DFT results

Calculations on RhAuCuZn in Pmmm, #47 with rev-vdW-DF2 yield a density of states within about 0.2 eV of the Fermi level of 0.558 states/eV per atom and a mean Fermi velocity of 4.243 10⁵ m/s.
Calculations on Sn2GeSi in R3m, #160 (biaxially strained by +1.5% in the (0001) plane) with r2SCAN yield a strain normal to the (0001) plane of -0.633 %.
Calculations on InGaPSb in R3m, #160 (uniaxial strain ∥ [0001]: +3.6%, transverse dimensions constant) with r2SCAN (remark: without LO-TO splitting) yield a highest zone-center phonon frequency of 299 cm-1.
Calculations on GaIn2BP4 in Pm with PET-OMat-S+D3(BJ) (machine-learned potential) yield a volume of 19.9 Å³/atom.
Calculations on K2NaNbSe4 in I-42m, #121 with MS1 yield a volume of 31.0 Å³/atom.
With HSE06+BSE, we obtain for Mg2NF in I41/amd (at 10 GPa) a refractive index at 589 nm with excitons of 1.954.
With HSE06, we obtain for VMo2AlC2 in P63/mmc (remark: doubtful: it includes the strain energy of another functional's geometry) a formation energy of -0.33 eV/atom.
Calculations on SrIrRhB2 in I-4m2 with r2SCAN+rVV10 yield a formation energy of -0.61 eV/atom.
With HSE03, we obtain for Ta2Nb2AsP3 in Cm, #8 a calculated band gap of 0.00 eV.
With optB88-vdW, we obtain for AgTeF6 in Fm-3m, #225 a volume of 20.3 Å³/atom.
Calculations on Sc4PdNi2Cu in R-3m, #166 (biaxially strained by +1% in the (10-10) plane) with r2SCAN yield a calculated band gap of 0.00 eV.
Calculations on CaCdAg4S4 in C2/m, #12 with PBEsol yield a volume of 19.5 Å³/atom.
Calculations on CdHgZn6S8 in P3m1, #156 with LDA (remark: doubtful: it includes the strain energy of another functional's geometry) yield a formation energy of -0.76 eV/atom.
With r2SCAN+D3(BJ), we obtain for HfZrSe2Te2 in Pm, #6 a formation energy of -1.29 eV/atom.
In the lab, GaAs (P63mc) shows a highest zone-centre phonon of 267 cm⁻¹ (nanostructure, Raman scattering at room temperature). Calculations on wurtzite GaAs in P63mc, #186 (biaxially strained by +1.5% in the (11-20) plane) with LDA (remark: without LO-TO splitting) yield a highest zone-center phonon frequency of 265 cm-1.
With r2SCAN, we obtain for Ra2SrCaBr8 in C2/m, #12 a formation energy of -2.51 eV/atom.
Calculations on Y2Co2In in Immm, #71 with PBEsol yield a volume of 19.1 Å³/atom.
With HSE06, we obtain for SrLaO4 in Cm, #8 a calculated band gap of 0.00 eV.
With r2SCAN+rVV10, we obtain for Zr2NiS4 in Cm, #8 a volume of 19.1 Å³/atom.
Calculations on SnSi3Ge6 in Cm, #8 (at 8 gigapascals) with r2SCAN yield a lowest optical phonon at the zone centre (negative if imaginary) of 61.90 cm⁻¹.
Calculations on Sr3Be3Sb2AsH3 in R3, #146 with HISS+SOC yield a longitudinal speed of sound in a polycrystal of 5.003 km/s, a transverse speed of sound in a polycrystal of 3.124 km/s and an elastic Debye temperature of 390.7 K.
Calculations on CuGa7 in Fm-3m, #225 (lattice parameters set to AgGa7 values) with PBEsol (remark: without LO-TO splitting) yield a highest zone-center phonon frequency of 161 cm-1.
Calculations on Al2NP in Pmn21, #31 with PBEsol yield an elastic Debye temperature of 581.9 K.
In experiments on CdSe (P63mc) at ambient pressure, the volume is 28.05 Å³/atom (diffraction). Calculations on CdSe in P21/m, #11 (at 1.5 gigapascals) with r2SCAN yield a volume of 27.6 Å³/atom.
As measured, RbCl (Fm-3m) has a = 6.581 Å (298 K) and a density of 2.8 g/cm³ (cubic, given as specific gravity). Calculations on rock-salt RbCl with r2SCAN yield a lattice constant a of 6.611 Å, a density of 2.779 g/cm³, a mean distance to the nearest neighbour of 3.306 Å and a shortest distance from Rb to another atom of 3.306 Å.
Calculations on YCo2Sn in Fm-3m with PBEsol (remark: without LO-TO splitting) yield a highest zone-center phonon frequency of 220 cm-1.
Calculations on CsRbNa2BrCl3 in Cm with HSE06 yield a formation energy of -1.94 eV/atom.
With PET-MAD-S 1.6+D3(BJ) (machine-learned potential), we obtain for AlAsSiSe in P3m1, #156 (uniaxial strain ∥ [11-20]: +2%, transverse dimensions constant) (remark: without LO-TO splitting) a highest zone-center phonon frequency of 486 cm-1.
Calculations on Hf4Pt3NiGe4 in R3m, #160 with PET-OMat-S (machine-learned potential) yield a formation energy of -0.90 eV/atom.
With PET-OMat-S (machine-learned potential), we obtain for HIrS2 in P3m1, #156 (remark: without LO-TO splitting) a highest zone-center phonon frequency of 2402 cm-1.
In experiments on AlAs (zincblende, F-43m) at ambient pressure, the bulk modulus is 74 GPa. With PBEsol, we obtain for cubic AlAs (at 1.5 gigapascals) a bulk modulus of 79 GPa.
With PBEsol, we obtain for Co4GaAlSn2 in Pmmm, #47 a volume of 13.2 Å³/atom.